FeNi3 (I4/mmm, tetragonal) by WC => calculated band-gap energy 0.00 eV
ordered Ga0.875Al0.125As (P-4m2, tetragonal) by GFN1-xTB (tight binding) => min. optical phonon freq. at Γ (imag. as negative) 35.84 cm⁻¹
Pb4FeRuTa2O12 (I4/mmm, tetragonal) by r2SCAN meta-GGA => ΔEf -1.93 eV per atom
MnTe (Cmcm) by r2SCAN meta-GGA (remark: doubtful: it relaxed to a cell whose proportions differ from the given one's by over 8%) => largest on-site spin moment 4.337 μB; vs experiment: MnTe (NiAs type, P63/mmc): ordered moment 5 μB (for Mn)
HfNbC2 (P4/mmm) by vdW-DF => elastic constant C13 107.8 GPa, elastic constant C33 562.4 GPa, elastic constant C44 173.0 GPa, isotropic Poisson ratio (VRH) 0.202, polycrystalline longitudinal sound velocity 7.125 km s⁻¹, transverse elastic wave velocity in the polycrystal 4.356 km s⁻¹
ordered Sc0.8Ga0.2N (C2/m, monoclinic) by DFT (PBEsol) => ΔEf -1.67 eV per atom
In2SeS (P-6m2) by DFT-LDA => average volume per atom 26.8 Å^3/atom
Mo3SnS8 (P-6m2), +0.5% biaxial strain in the (0001) plane by rev-vdW-DF2 => calculated band-gap energy 0.00 eV
HfSi2N4 (P21/m) by DFT (PBEsol) => average volume per atom 12.2 Å^3/atom
Ti3CN2 (Cmmm, orthorhombic) by DFT (PBEsol) => average volume per atom 9.5 Å^3/atom
CuZn2GaSe4 (R3m, rhombohedral), -1% biaxial strain in the (0001) plane by r2SCAN meta-GGA => relative change in the (0001) interplanar spacing 0.702 %
willemite-II Si3N4, at 20 GPa by PET-MAD-S 1.6 (machine-learned potential) => average volume per atom 8.9 Å^3/atom; vs experiment: Si3N4 (P63/m) at ambient pressure: volume 10.40 Å³/atom (295 K, diffraction)